HSEsol gives thallium indium disulfide (TlInS2) (space group I-4m2, #119) a cell volume per atom of 25.3 A^3/atom. Measurements on TlInS2 (P63/mmc) find a volume of 23.63 Å³/atom (diffraction).
PBE predicts that lanthanum tantalum oxynitride perovskite (space group Imma, #74) has a cell volume per atom of 13.4 A^3/atom.
r²SCAN+U gives CdFeF6 (space group P-1) a cell volume per atom of 13.4 A^3/atom.
HSE06 predicts that La2SeS2 (space group Pnma, #62) has a cell volume per atom of 26.2 A^3/atom.